Calculated properties

1. Al₂PAs (space group P3m1): PBE0@PBE calculated direct band gap 3.361 eV
2. LaTiSc₂O₆ (space group P3̄m1): PBEsol formation energy per atom -3.23 eV per atom
3. Ba₂NbTiO₆ (space group P4/mmm): MACE-MPA-0 (machine-learned potential) bulk modulus 158 GPa
4. tantalum(V) oxide (space group Pmm2): revPBE (remark: doubtful: it includes the strain energy of another functional's geometry) formation energy per atom -2.61 eV per atom [observed: Ta2O5 (phase not stated): formation enthalpy = -2060 kJ/mol]
5. In₂PSb (space group R3m): optB88-vdW density of states N(E) averaged over approximately EF ± 0.2 eV 0.068 states/eV per atom
6. BaTi₂SnO₆ (space group Fm3̄m): SevenNet-0 (machine-learned potential) (remark: without LO-TO splitting) ω_max(Γ) 747 cm⁻¹
7. zinc-blende gallium monoarsenide, (001) biaxial strain, ε∥ = +3%, ε⊥ = 0: SevenNet-0 (machine-learned potential) E(ε) − E(0) 16.10 meV/atom, mean in-plane stress (negative in compression) 3.365 GPa
8. LaLuAl2O6 (space group R3), -0.5% biaxial strain in the (0001) plane: PBE E(ε) − E(0) 0.860 meV/atom, mean in-plane stress (negative in compression) -2.245 GPa
9. MgZn2O3 (space group I-4m2), -0.5% biaxial strain in the (100) plane: PBEsol V/N 11.8 Å3/atom
10. SbVTe4, sheet: LDA density of states N(E) averaged over approximately EF ± 0.2 eV 0.510 states/eV per atom, spin polarization near the Fermi level 37.10 %, largest local magnetic moment (spin contribution) 1.312 μB
11. PdNi₃Ge₂Si₂ (space group Pm), uniaxial [100] strain of -3%, laterally clamped: PBE avg. NN distance rNN 2.331 angstrom, shortest Ni–neighbor distance in the first coordination shell 2.296 angstrom, longest Ni bond length in the first coordination shell 2.825 angstrom
12. PdPt₂Co₃O₆ (space group C2/m), under biaxial strain of -1.2% in the (001) plane: PBEsol longest Pt bond length in the first coordination shell 1.986 angstrom, out-of-plane strain normal to (001) 0.661 %
13. TiHfCN (space group R3m): LDA density of states N(E) averaged over approximately EF ± 0.2 eV 0.300 states/eV per atom, mean carrier speed at the Fermi energy 6.620 10⁵ m/s
14. KNbS₂ (space group P6₃/mmc): PBEsol lowest optical phonon frequency at Γ (imaginary shown as negative) 52.85 cm⁻¹
15. Ga4N3Cl3, sheet, -1% uniaxial strain along a shortest lattice vector: LDA orientationally averaged effective hole mass (harmonic average) 2.082 m0, E(ε) − E(0) 1.184 meV/atom, σ2D (uniaxial, tensile positive) -1.403 N/m
16. Sc2InAl2N5 (space group C2/m), -0.5% biaxial strain in the (010) plane: PBEsol effective mass of electrons 0.56 m0
17. Co₂PtAl₄ (space group Cm): PBEsol V/N 13.0 Å3/atom
18. wurtzite boron nitride, ε_[0001] = +3%, uniaxial: SevenNet-l3i5 (machine-learned potential) E(ε) − E(0) 12.38 meV/atom, applied uniaxial stress (σ > 0 for tension) 21.70 GPa
19. LaHgGa (space group P6̄m2): SevenNet-0 (machine-learned potential) formation energy per atom -0.57 eV per atom
20. germanium(II) sulfide (space group R3m), ε_[0001] = +2%, uniaxial: PBEsol0 (remark: doubtful: the step to a band edge, which was taken from another method's bands, may not hold here) calculated direct band gap 0.924 eV [observed: unstrained GeS (Pnma): smallest direct gap = 1.59 eV (single crystal, 295 K, photoreflectance)]
21. Li3As (space group P63/mmc): PBEsol crystallographic density Dx 2.533 g cm⁻³, avg. NN distance rNN 2.528 angstrom, a-axis length 4.330 angstrom, lattice parameter c 7.731 angstrom, mean As-site bond distance (CN = 11) 2.684 angstrom [observed: density = 2.42 g/cm³ (hexagonal, calculated density), a = 4.387, c = 7.81 Å (Na3As type)]
22. PdAg2 (space group Immm): PBE density of states at the Fermi level 0.302 states/eV per atom, mean carrier speed at the Fermi energy 9.960 10⁵ m/s
23. Sn₄GeSe₁₀ (space group P3̄m1): rVV10 (remark: doubtful: it includes the strain energy of another functional's geometry) formation energy per atom -0.23 eV per atom
24. cubic lead zirconium oxide (space group Pm3̄m): vdW-DF-C09 effective mass of electrons 0.27 m0
25. Zr₃In₂Ga₃ (space group P6̄m2): LDA V/N 19.5 Å3/atom
26. tungsten monophosphide (space group P6̄m2), under an applied pressure of 2.5 GPa: PBEsol V/N 14.2 Å3/atom [observed: WP (Pnma) at ambient pressure: volume = 14.39 Å³/atom (diffraction)]
27. BaFe₂TiO₆ (space group R3): PBEsol V/N 11.6 Å3/atom
28. Ge3Si (space group P63mc): r2SCAN a-axis length 3.956 angstrom, lattice parameter c 13.01 angstrom, crystallographic density Dx 4.634 g cm⁻³, avg. NN distance rNN 2.421 angstrom
29. LiCoF4 (space group P21/c), -3% uniaxial strain along [100]: PBE (remark: not the ground state) largest local magnetic moment (spin contribution) 2.937 μB, E(ε) − E(0) 1.751 meV/atom, applied uniaxial stress (σ > 0 for tension) -1.738 GPa [observed: LiCoF4 (P21/c): ordered moment = 3.62 μB (for Co, at 2 K, by neutron diffraction, on a powder)]
30. HfTi₂NiSi₄ (space group Pm): PET-OMat-S (machine-learned potential) lowest optical phonon frequency at Γ (imaginary shown as negative) 111.5 cm⁻¹
31. LaYAl₂O₆ (space group Imm2): PBEsol V/N 10.5 Å3/atom
32. Mo2Se3Te (space group P3m1), +1.6% biaxial strain in the (0001) plane: r²SCAN+rVV10 calculated Eg 0.53 eV [observed: Mo2Se3Te (alloy, P63/mmc): optical gap = 1.42 eV (1 layer, photoluminescence peak)]